PBEsol+D3 run on wurtzite ZnS in P63mc, +2% biaxial strain in the (0001) plane finished: calculated smallest direct gap = 2.055 eV [experiment: unstrained ZnS (2H, P63mc): band gap = 3.91 eV (2 K, gap at Gamma)]
LDA (VWN) run on rorisite (CaFCl) in P4/nmm, #129 finished: calculated smallest direct gap = 5.380 eV
PBE0@PBE run on perovskite potassium zinc trifluoride, at 3 GPa finished: calculated smallest direct gap = 8.994 eV
DFT (LDA) run on half-Heusler YNiBi in F-43m finished: calculated smallest direct gap = 0.914 eV
HSE06@PBE run on CdZn₂Se₃ in I-4m2, #119 finished: calculated smallest direct gap = 1.893 eV
PBE0@PBE run on inverse perovskite barium lithium fluoride, at 6 GPa finished: calculated smallest direct gap = 9.761 eV [experiment: LiBaF3 (Pm-3m) at ambient pressure: band gap = 9.8 eV]
HSE06@PBE run on beta-cristobalite silicon(IV) oxide in I-42d, #122, +1.5% biaxial strain in the (001) plane finished: calculated smallest direct gap = 7.627 eV [experiment: unstrained SiO2 (P42/mnm): optical gap = 8.75 eV (single crystal, 290 K, optical absorption threshold)]
GFN1-xTB (tight binding) run on 6H-carborundum finished: calculated smallest direct gap = 2.961 eV [experiment: SiC (3C, F-43m): smallest direct gap = 6.0 eV (298 K)]
PBE+D3 run on BaMg₂Sb₂ in P-3m1, #164, +1.6% biaxial strain in the (0001) plane, other dimensions held finished: calculated smallest direct gap = 1.375 eV
PBE0 run on β-BaCu₂S₂, -1.5% biaxial strain in the (001) plane finished: calculated smallest direct gap = 2.029 eV [experiment: unstrained BaCu2S2 (α, Pnma): band gap = 2.3 eV]
PBE0@PBE run on antifluorite Na2S in Fm-3m, -1.5% biaxial strain in the (110) plane finished: calculated smallest direct gap = 4.250 eV
HSE06@PBE run on CdCl2-type cadmium dibromide, +1.2% biaxial strain in the (0001) plane finished: calculated smallest direct gap = 3.815 eV [experiment: unstrained CdBr2 (R-3m): optical gap = 4.96 eV (lowest exciton absorption band)]
DFT-PBEsol run on hexagonal La2O2S in P-3m1, +4.5% biaxial strain in the (0001) plane, other dimensions held finished: calculated smallest direct gap = 3.095 eV
SCAN run on SnSi₅ in I-4m2, #119 finished: calculated smallest direct gap = 0.493 eV
HSE06@PBE run on GaBPSb in P3m1, #156 finished: calculated smallest direct gap = 1.564 eV
HSE06@PBE run on zinc monoxide (ZnO), -2.4% biaxial strain in the (0001) plane finished: calculated smallest direct gap = 2.557 eV [experiment: unstrained ZnO (adamantine, P63mc): band gap = 3.3 eV (300 K)]
PBE0 run on rock-salt CaS in Fm-3m, -1.5% biaxial strain in the (001) plane finished: calculated smallest direct gap = 5.138 eV [experiment: unstrained CaS (Fm-3m): smallest direct gap = 5.34 eV]
WC run on rock-salt CaTe in Fm-3m, at 6 GPa finished: calculated smallest direct gap = 2.277 eV
PW91 run on TiSiC₂ in R3m, #160 finished: calculated smallest direct gap = 1.393 eV
DFT-PBEsol run on Cs₂PtC₂ in P-3m1, #164 finished: calculated smallest direct gap = 1.212 eV
DFT-PBE run on cubic sodium tetraselenoantimonate, +0.5% biaxial strain in the (001) plane finished: calculated smallest direct gap = 1.072 eV
HSE06@PBE run on calcium monoselenide (CaSe) in Fm-3m, #225, on the lattice of PbSe finished: calculated smallest direct gap = 3.788 eV [experiment: unstrained CaSe (NaCl type, Fm-3m): smallest direct gap = 4.9 eV (single crystal, 2 K, direct gap at X point)]
hybrid DFT (HSE06) run on YAlN₂ in P3m1, #156 finished: calculated smallest direct gap = 3.624 eV
DFT (LDA) run on sodium indate (NaInO₂) in R-3m, #166, +3.6% biaxial strain in the (0001) plane, other dimensions held finished: calculated smallest direct gap = 1.868 eV [experiment: unstrained NaInO2 (R-3m): band gap = 3.9 eV (powder)]
GW (G0W0 from PBE) run on wurtzite cadmium(II) selenide finished: calculated smallest direct gap = 1.329 eV [experiment: band gap = 1.74 eV (α, 298 K)]
PBE0@PBE run on KNbO₂ in P6₃/mmc, #194 finished: calculated smallest direct gap = 2.927 eV
HSE06@PBE run on RbO3Br in R3m finished: calculated smallest direct gap = 5.244 eV
DFT-PBE run on K2S in Fm-3m, +2% uniaxial strain along [111] finished: calculated smallest direct gap = 2.437 eV
HSE06@PBE run on Ga₂AlP₃ in P3m1, #156, on the lattice of Ga2AlAs3 finished: calculated smallest direct gap = 1.926 eV
DFT-PBEsol run on antifluorite dilithium selenide, at 4 GPa finished: calculated smallest direct gap = 3.704 eV
PBE0 run on HfSiC₂ in R3m, #160 finished: calculated smallest direct gap = 2.793 eV
hybrid DFT (HSE06) run on TiRhSb in F-43m, #216, on the lattice of TiCoSb finished: calculated smallest direct gap = 2.759 eV